First-principles data

MoCu2Al (P4/mmm)
functional: MACE-MPA-0 (machine-learned potential)
E_f: -0.01 eV atom⁻¹

Mo2GaC MAX phase, -3.6% biaxial strain in the (11-20) plane, other dimensions held
functional: GGA-PBEsol
electronic density of states near the Fermi level (within about 0.2 eV): 0.508 states/eV per atom
energy relative to the unstrained structure: 58.94 meV per atom
average in-plane normal stress (+ tensile, − compressive): -21.84 GPa

RbLiH2 (P4/mmm)
functional: PBE0
calculated bandgap: 3.45 eV

Pb3HfZr2O9 (Cmmm)
functional: SevenNet-0 (machine-learned potential)
E_f: -2.47 eV atom⁻¹

In5N2P2As (I-4m2), +1% biaxial strain in the (001) plane
functional: GGA-PBEsol
unit-cell parameter a: 3.984 Å
c-axis length: 27.23 Å
ρ_calc: 5.680 g/cm³
⟨dNN⟩: 2.364 Å
minimum first-shell coordination distance d_min of P: 2.509 Å
longest P–X distance (X = first-shell neighbor): 2.511 Å

α-BiFeO3, +2% uniaxial strain along [0001]
functional: LDA
remark: not the ground state
electronic density of states near the Fermi level (within about 0.2 eV): 0.759 states/eV per atom
spin polarisation in the vicinity of the Fermi level: -52.27 %
largest atomic spin magnetic moment: 3.430 μ_B
experiment: unstrained BiFeO3 (perovskite, R3c): ordered moment 3.7 μB (for Fe, neutron diffraction)

Ga2AlN3 (R3)
functional: GGA-PBEsol
unit-cell parameter a: 5.468 Å
c-axis length: 15.38 Å
ρ_calc: 5.215 g/cm³
⟨dNN⟩: 1.915 Å

WSn3S7Se, sheet
functional: HSE03
calculated bandgap: 0.00 eV

NiAs-type CrSb (P63/mmc)
functional: GGA-PBE
net spin moment: 1.31 Bohr magnetons per atom

Ag2PbGeS4 (Ama2)
functional: HSE06@PBE
calculated minimum direct band gap: 2.399 eV
experiment: band gap 1.82 eV (absorption onset)

CuAl3 (C2/m), +2.4% uniaxial strain along [100]
functional: EAM (force field)
energy relative to the unstrained structure: 4.460 meV per atom
uniaxial stress (tension positive): 4.119 GPa

Li2NbBiO6 (R-3), +3% uniaxial strain along [0001], other dimensions held
functional: GGA-PBE
electron effective mass m*: 0.72 m0

LuAuSn (P6_3mc)
functional: GGA-PBEsol
V/N: 22.0 Å³ per atom
experiment: LuAuSn (F-43m): volume 23.58 Å³/atom (diffraction)

CuAu-I ordered In0.5Ga0.5As, +1.6% biaxial strain in the (001) plane, other dimensions held
functional: CHGNet 0.3.0 (machine-learned potential)
energy relative to the unstrained structure: 4.333 meV per atom
average in-plane normal stress (+ tensile, − compressive): 1.524 GPa

Ga2AlSbN2As2 (P3m1)
functional: WC
electronic density of states near the Fermi level (within about 0.2 eV): 0.197 states/eV per atom

CaCO3 (Pnma), +1% uniaxial strain along [001]
functional: GGA-PBE
longest Ca–X distance (X = first-shell neighbor): 2.396 Å
average transverse strain: -0.366 %